Simulation summary

[PBE] FePtSi4 (space group R-3m) (remark: doubtful: it includes the strain energy of another functional's geometry): enthalpy of formation = -0.4 eV/atom
[PET-OMat-S (machine-learned potential)] ordered InP0.8As0.2 (space group R3m): enthalpy of formation = -0.2 eV/atom
[r2SCAN] SnGe2 (space group C2/m): enthalpy of formation = 0.0 eV/atom
[PBEsol] Ir4Ni3PdGe3Si5 (space group Pm): enthalpy of formation = -0.6 eV/atom
[r2SCAN] hexagonal BaTiS3 (space group P6_3/mmc): enthalpy of formation = -2.0 eV/atom
[rSCAN] In4Ga2AsP2Sb3 (space group P1) (remark: doubtful: it includes the strain energy of another functional's geometry): enthalpy of formation = -0.3 eV/atom
[LDA] LaYI6 (space group R3): enthalpy of formation = -1.8 eV/atom
[PBEsol] gamma-Si3N4 (space group Fd-3m): enthalpy of formation = -1.2 eV/atom; vs measured: formation enthalpy -776 kJ/mol (powder, oxide melt drop solution calorimetry)